Within GGA-PBEsol, Hf2ZrC3 (I4/mmm) (fixed Hf2TiC3 cell) (remark: without LO-TO splitting) is found to have a highest zone-center phonon frequency of 674 cm⁻¹. β′-AgZn (Pm-3m) was studied in GGA-PBEsol (remark: without LO-TO splitting), where its highest zone-center phonon frequency equals 161 cm⁻¹. Within PET-OMat-S+D3(BJ) (machine-learned potential), CdHgBr4 (P-4m2) (remark: without LO-TO splitting) is found to have a highest zone-center phonon frequency of 186 cm⁻¹. Within GGA-PBEsol, SnSi4C5 (P3m1) (remark: without LO-TO splitting) is found to have a highest zone-center phonon frequency of 916 cm⁻¹. tantalum monoarsenide (I41md) ((001) plane strained biaxially by +1%, remaining dimensions unchanged) was studied in MACE-MPA-0 (machine-learned potential) (remark: without LO-TO splitting), where its highest zone-center phonon frequency equals 244 cm⁻¹. Experiment gives TaAs (I41md) a highest zone-centre phonon of 261 cm⁻¹ (at room temperature, by polarised Raman scattering, on a single crystal). ScInN2 (P4/nmm) was studied in PET-OMAD-S (machine-learned potential) (remark: without LO-TO splitting), where its highest zone-center phonon frequency equals 581 cm⁻¹. Within GGA-PBE, cinnabar-type mercury(II) telluride (remark: without LO-TO splitting) is found to have a highest zone-center phonon frequency of 168 cm⁻¹. In experiments on HgTe (zinc blende, F-43m), the highest zone-centre phonon is 116 cm⁻¹ (film, 1.5 K, resonant Raman scattering). Within PET-OMat-S (machine-learned potential), CoAuAl6 (P-6m2) (remark: without LO-TO splitting) is found to have a highest zone-center phonon frequency of 387 cm⁻¹. Within GGA-PBEsol, Cu2PbGeS4 (I-4) ((001) biaxial strain, ε = -2.4%) (remark: without LO-TO splitting) is found to have a highest zone-center phonon frequency of 350 cm⁻¹. Within vdW-DF-cx, AuZn2 (I4/mmm) (remark: without LO-TO splitting) is found to have a highest zone-center phonon frequency of 228 cm⁻¹. Within rigid-ion Morse (force field), SnSi3O8 (P-4m2) (remark: without LO-TO splitting) is found to have a highest zone-center phonon frequency of 1081 cm⁻¹. Within PBE+D3(BJ), tetradymite-type Sb2SeTe2 (R-3m) (remark: without LO-TO splitting) is found to have a highest zone-center phonon frequency of 179 cm⁻¹. As measured, it has a highest zone-centre phonon of 168 cm⁻¹ (rhombohedral tetradymite-type, 300 K, polarised micro-Raman). Au5Pb2O6 (P-31m) was studied in SevenNet-0 (machine-learned potential) (remark: without LO-TO splitting), where its highest zone-center phonon frequency equals 450 cm⁻¹. In3GaAlSb5 (Cm) was studied in PET-OMat-S+D3(BJ) (machine-learned potential) (remark: without LO-TO splitting), where its highest zone-center phonon frequency equals 302 cm⁻¹. CaZrO3 (P3m1) (+2% biaxial strain in the (0001) plane) was studied in GGA-PBE (remark: without LO-TO splitting), where its highest zone-center phonon frequency equals 611 cm⁻¹. Within GGA-PBE, B2 caesium chloride ((111) biaxial strain, ε = +0.75%) (remark: without LO-TO splitting) is found to have a highest zone-center phonon frequency of 79 cm⁻¹. Experimentally, CsCl (Pm-3m) has a highest zone-centre phonon of 101 cm⁻¹ (film, far-infrared transmission).